Calculated properties

Task: estimate the PET-MAD-S 1.6 (machine-learned potential) result for TaNbC2 [P-6].
Answer: lowest optical phonon at the zone centre (negative if imaginary) 157.4 cm⁻¹

Q: What does DFT (PBEsol) give for HfVRe [Imma]?
A: The volume is 16.2 Å³ per atom.

Q: What does DFT (PBEsol) give for MgZnPI [P3m1] (at 4 GPa) (remark: doubtful)?
A: The static dielectric constant is 12.3.

Q: What does r2SCAN meta-GGA give for Pb3S2Se [P-3m1]?
A: The volume is 27.6 Å³ per atom.

Q: What does DFT (PBE) give for La2Cr2In [Pbam]?
A: The formation energy is 0.13 eV per atom.

Task: estimate the r²SCAN+rVV10 result for MoWSe4 [P-3m1].
Answer: computed band gap 0.97 eV
Measurements on Mo0.5W0.5Se2 (monolayer, P63/mmc) find an optical gap of 1.63 eV (monolayer, 12 K, photoluminescence).

Q: What does rSCAN give for AlSb [R-3m] (at 8 GPa)?
A: The density of states within about 0.2 eV of the Fermi level is 0.461 states/eV per atom and the mean Fermi velocity is 15.31 10⁵ m/s.

Task: estimate the PBE+U result for Li3Ni3SiO8 [P2/m].
Answer: lattice constant a 5.067 Å, lattice constant b 5.537 Å, lattice constant c 5.148 Å and β of the conventional cell 111.1 °

Q: What does PW91 give for bct Si [I4/mmm]?
A: The shear modulus (Hill average) is 47.11 GPa, the Young's modulus (Hill average) is 118.5 GPa, the elastic constant C11 is 139.8 GPa, the elastic constant C12 is 54.38 GPa and the elastic constant C13 is 40.97 GPa.
When Si (Fd-3m) is measured, the shear modulus is 66.5 GPa and the Young's modulus is 162 GPa.

Q: What does PBE0@PBE give for NaLiSe [F-43m]?
A: The computed band gap is 4.04 eV.

Task: estimate the DFT (PBEsol) result for CsPbI3 [Amm2].
Answer: density 5.077 g/cm³, mean distance to the nearest neighbour 3.304 Å, lattice constant a 6.373 Å, lattice constant b 12.16 Å, lattice constant c 12.16 Å and shortest distance from Pb to another atom 3.153 Å

Task: estimate the DFT (PBEsol) result for YNi2B2C [I4/mmm] (-2% uniaxial strain along [001]) (remark: doubtful).
Answer: uniaxial stress, positive in tension -3.805 GPa